DFT results

At the r2SCAN+rVV10 level, AlO(OH) (P21/m) shows a cell volume per atom of 7.8 Å³ per atom. In the lab, AlO(OH) (Pnma) shows a volume of 7.38 Å³/atom (diffraction).

According to r2SCAN+rVV10, Y2GaTe (Cmcm) has a largest atomic magnetic moment of 0.04 μB, a net magnetization of 0.02 T and a magnitude of the spin polarization at the Fermi level of 6 %.

According to r2SCAN+rVV10, Bi4TeI (P-3m1) has a computed VBM–CBM gap of 0.00 eV.

At the r2SCAN+rVV10 level, SnHPO3 (P-3) shows a hole self-trapping energy of 0.04 eV and a self-trapped hole level depth of 0.79 eV.

According to r2SCAN+rVV10, Hf6Al3Ge4Si3Te2 (I-4m2) has a G-modulus of 72 GPa and a tensile modulus of 176 GPa.

At the r²SCAN level, the (211) surface of Sc2AgGa (Fm-3m) shows a work function φ of 3.62 eV.

According to r²SCAN, Ba8Pd8O23 (P-1) has a formation enthalpy of -1.65 eV/atom.

At the r²SCAN level, MgRu30Zn4Si (P-1) shows a cell volume per atom of 13.6 Å³ per atom.

According to r2SCAN+U ΔSCF, scaled to measurement, BaY2MgAl2Hf2O12 (I-42d) has an estimated lowest 4f→5d absorption energy of Ce³⁺ of 2.97 eV.

At the r²SCAN level, AlTi3N4 (Pm-3m) shows a cell volume per atom of 9.3 Å³ per atom.

According to r²SCAN, InAl3Sb4 (Pmn21) has a G-modulus of 29 GPa and a tensile modulus of 74 GPa.

According to r²SCAN, Rh4Pd2Pt (R3m) has a density ρ of 13.62 g/cm3, an E_compound − E_competing phases of 20 meV per atom, an atomisation energy per atom of 5.09 eV/atom and a DOS at the Fermi level of 1.49 per eV per atom.